Simulation summary

With PET-OMat-S+D3(BJ) (machine-learned potential), we obtain for tetragonal AgAlSnS4 (I-4, No. 82) a volume per atom of 23.2 Å3/atom.

With GGA-PBEsol, we obtain for monoclinic Rb2AuCuSe2 (C2/m, No. 12) a volume per atom of 33.5 Å3/atom.

As measured, Tl2S (P-3m1) has a volume of 28.71 Å³/atom (diffraction). With r2SCAN+SOC, we obtain for trigonal Tl2S (P-3m1, No. 164) a volume per atom of 31.2 Å3/atom.

With HSE06, we obtain for monoclinic NaFeTiS4 (Cm, No. 8) (at 2.5 GPa) a volume per atom of 18.5 Å3/atom.

Calculations on hexagonal SrPdAg4 (P-6m2, No. 187) with HSE12s yield a volume per atom of 21.5 Å3/atom.

With SOGGA, we obtain for cubic CuPdAs (F-43m, No. 216) a volume per atom of 15.6 Å3/atom.

With MACE-MPA-0 (machine-learned potential), we obtain for Sr2MgAs2 (Cmc21) a volume per atom of 28.9 Å3/atom.

In experiments on Ti6O (P-31m), the volume is 15.43 Å³/atom (diffraction). With HSE12, we obtain for orthorhombic Ti6O (Cmmm, No. 65) a volume per atom of 14.8 Å3/atom.